Simulation summary

Compound; Symmetry; Case; Method; Result; experimental value
orthorhombic selenium; C222₁; under uniaxial strain of -3% in the [010] direction; GW (G0W0@r2SCAN); calculated smallest valence-to-conduction band gap at the same k-point 2.113 eV; unstrained Se (P3221): smallest direct gap 1.95 eV (at an unstated temperature)
orthorhombic ordered GeS₀.₅Se₀.₅; Pmn2₁; -; rVV10; calculated smallest valence-to-conduction band gap at the same k-point 1.071 eV; GeS0.5Se0.5 (alloy, Pnma): smallest direct gap 1.38 eV (polarised absorption and photoreflectance)
monoclinic ordered Cd₀.₄Zn₀.₆Se₀.₆Te₀.₄; Cm; lattice fixed to that of Mg₂Zn₃Se₃Te₂; hybrid DFT (HSE06); calculated smallest valence-to-conduction band gap at the same k-point 1.694 eV; -
trigonal Mo2 Se8 Zr1; P3̄m1; -; HSEsol; calculated smallest valence-to-conduction band gap at the same k-point 0.678 eV; -
trigonal B1 Ga1 N2; P3m1; +2% isotropic strain within the (0001) plane; MVS; calculated smallest valence-to-conduction band gap at the same k-point 3.968 eV; -
tetragonal Br2 H1 Tl1; I4/mcm; -; hybrid DFT (HSE06); "calculated smallest valence-to-conduction band gap at the same k-point 3.457 eV; G_VRH 5.86 GPa; E_Hill 15.36 GPa; C11 23.65 GPa; C12 14.16 GPa; C13 8.80 GPa"; -
In6P4AsSb; P3m1; -2% biaxial strain in the (0001) plane; r2SCANh; calculated smallest valence-to-conduction band gap at the same k-point 0.206 eV; -
tetragonal Ga2 Se1 Si1; I4̄2d; under +1.5% shear between [100] and [001]; hybrid DFT (HSE06); "calculated smallest valence-to-conduction band gap at the same k-point 1.865 eV; median optical transition energy 4.596 eV; strain energy per atom 0.916 meV/atom; shear component of the stress tensor 0.711 GPa"; -
tetragonal Ba3 F1 Ga1 O4; I4/mcm; -; DFT (PBEsol); calculated smallest valence-to-conduction band gap at the same k-point 4.151 eV; -
SnGe3C6; I-4m2; -; GFN1-xTB (tight binding); calculated smallest valence-to-conduction band gap at the same k-point 0.383 eV; -
rhombohedral Cd3 Pb1 S2 Te2; R3m; lattice fixed to that of Cd₃HgS₂Te₂; AM05; calculated smallest valence-to-conduction band gap at the same k-point 0.789 eV; -
CuAu-ordered Ga2PAs; P-4m2; +2% biaxial strain in the (001) plane, other dimensions held; DFT (PBEsol); calculated smallest valence-to-conduction band gap at the same k-point 0.717 eV; GaP0.5As0.5 (alloy, F-43m): smallest direct gap 2.04 eV (polycrystal, 1e+17 carriers per cm³, 300 K, electroreflectance)
monoclinic C₆H₈O₅; P2/c; at p = 4 GPa; HSE06+D3; calculated smallest valence-to-conduction band gap at the same k-point 4.297 eV; -
monoclinic H4 O2 S1 Se1 Si2; Pc; -; HISS; "calculated smallest valence-to-conduction band gap at the same k-point 5.056 eV; orientationally averaged effective hole mass (harmonic average) 2.714 m_e"; -
monoclinic ordered SnTe₀.₁₂₅Se₀.₈₇₅; Cm; -; DFT (LDA); calculated smallest valence-to-conduction band gap at the same k-point 0.876 eV; -
Mg2Hg2ZnTe5; I-4m2; +2% biaxial strain in the (001) plane, other dimensions held; DFT (PBEsol); calculated smallest valence-to-conduction band gap at the same k-point 0.419 eV; -